monoclinic Ga4InAlP4As2 (Cm), -2% (100) biaxial strain
functional: PBE+D4
direction-averaged hole mass m_h (harmonic mean): 0.206 m_e

Sr2ZrSnO6 (I4/m)
functional: vdW-DF-cx
average electron effective mass: 0.49 m_e

hexagonal Al5Mo (P6322), +2% [0001] uniaxial strain
functional: EAM (force field)
average volume per atom: 17.2 Å^3/atom
measured: unstrained Al5Mo (P6322): volume = 15.43 Å³/atom (diffraction)

cubic Mn2CoFe (Fm-3m)
functional: PBEsol
average volume per atom: 10.8 Å^3/atom

trigonal AlInSeTe (P3m1), +0.8% (0001) biaxial strain
functional: rev-vdW-DF2
out-of-plane strain ε_⊥ for the (0001) orientation: -0.477 %

magnesite (MgCO3) (R-3c)
functional: PET-MAD-S 1.6+D3(BJ) (machine-learned potential)
average volume per atom: 9.2 Å^3/atom
measured: volume = 9.30 Å³/atom (diffraction)

Ga5AlN4P2 (P3m1), -1.5% biaxial strain in the (0001) plane
functional: PBE+D4
D(E) averaged from about 0.4 eV below to about 0.4 eV above E_F: 0.076 states/eV per atom

NaCl-type RbI
functional: RPBE
static relative permittivity: 6.8
measured: static permittivity = 4.91 (290 K)

BN, sheet
functional: r²SCAN+D3(BJ)
E_vac − E_CBM: 0.80 eV

monoclinic W2V4RuTiO20 (Pm), +1.2% [001] uniaxial strain
functional: PBE
d_max from O to its first coordination shell: 2.022 Å
mean transverse normal strain: -0.291 %

LiNbO3-type TaLiO3
functional: PBEsol
⟨ε_∞⟩: 5.189
orientationally averaged refractive index in the long-wavelength limit: 2.278
optical birefringence (extraordinary minus ordinary): 0.032
measured: electronic permittivity = 4.527 (single crystal, along c, 300 K, polarized infrared reflectivity), refractive index = 2.176 (single crystal, n0), size of the birefringence = 0.002 (at 632.8 nm)

SiGe5P8 (Cc)
functional: PET-OMat-S+D3(BJ) (machine-learned potential)
remark: without LO-TO splitting
maximum zone-center phonon frequency (no LO-TO splitting): 515 cm^-1

monoclinic NbFeTe4 (P2/m)
functional: rev-vdW-DF2
net spin moment: 0.10 μB/atom

cubic GeSiO3 (Pm-3m)
functional: MACE-MPA-0 (machine-learned potential)
K_0: 246 GPa

Mg3ZnO4 (Pm-3m), at 5 GPa
functional: PBEsol
average volume per atom: 9.2 Å^3/atom

tetragonal SnTiBa2O6 (P4/mmm), +1.2% [001] uniaxial strain
functional: PBE
strain energy E_s: 1.162 meV atom⁻¹
uniaxial stress (+ tensile, − compressive): 2.419 GPa

tetragonal TiPbO3, +0.8% (110) biaxial strain
functional: LDA
theoretical lowest direct bandgap: 2.051 eV

rhombohedral GaInSc2O6 (R3)
functional: LDA
ΔH_f: -2.96 eV per atom

AlCuTe2, two-dimensional (2D) nanosheet
functional: optB88-vdW
E_vac − E_CBM: 3.62 eV

YSc2N3 (P-3m1), -3% biaxial strain in the (0001) plane
functional: PBEsol
average volume per atom: 11.7 Å^3/atom

3R-WS2 (R3m), -1.6% [11-20] uniaxial strain
functional: GFN1-xTB (tight binding)
strain energy E_s: 2.791 meV atom⁻¹
uniaxial stress (+ tensile, − compressive): -3.369 GPa

Mo4SSe5Te2 (Pm), -1.5% uniaxial strain along [010]
functional: PET-OMAD-S+D3(BJ) (machine-learned potential)
average volume per atom: 19.2 Å^3/atom

tetragonal Zn2MgNi (P4/mmm)
functional: PBE
remark: doubtful
average v_F: 6.983 10⁵ m/s

trigonal BiCuSbCl (P3m1)
functional: GLLB-SC
theoretical VBM–CBM gap: 0.86 eV

cubic SnFeRu2 (Fm-3m)
functional: PBE
net spin moment: 1.03 μB/atom
measured: saturation moment per atom = 0.825 μB (Heusler, 77 K, in a field of 7 kOe)

Cs2PbSnCl6 (P4/m)
functional: PET-OMat-S+D3(BJ) (machine-learned potential)
average volume per atom: 34.6 Å^3/atom

monoclinic W2ZnMgO8 (P2), -2.4% [001] uniaxial strain
functional: PBEsol
average volume per atom: 10.9 Å^3/atom

In2GaAlN4 (Cm)
functional: HSE06@PBE
theoretical lowest direct bandgap: 1.716 eV

NbMn (Cmmm)
functional: r2SCAN
net spin moment: 1.02 μB/atom

rhombohedral SnZnO3 (R32)
functional: rigid-ion Morse (force field)
lowest ω_opt(Γ) (< 0 if imaginary): 114.1 cm^-1

In2GeSiO7 (Cm)
functional: HSE06
theoretical lowest direct bandgap: 4.007 eV

monoclinic MoWO4 (P21/c)
functional: PBEsol
ΔH_f: -1.99 eV per atom